formula, space group, system, functional, result, measured
thortveitite-type indium pyrosilicate, -, pressure: 3 GPa, r2SCAN, theoretical minimum direct energy gap 3.759 eV, -
monoclinic C10H8I2N2Pd, "C2/c, No. 15", -, r2SCAN+rVV10, average volume per atom 12.6 Å³ per atom, "volume = 13.17 Å³/atom (293 K, diffraction)"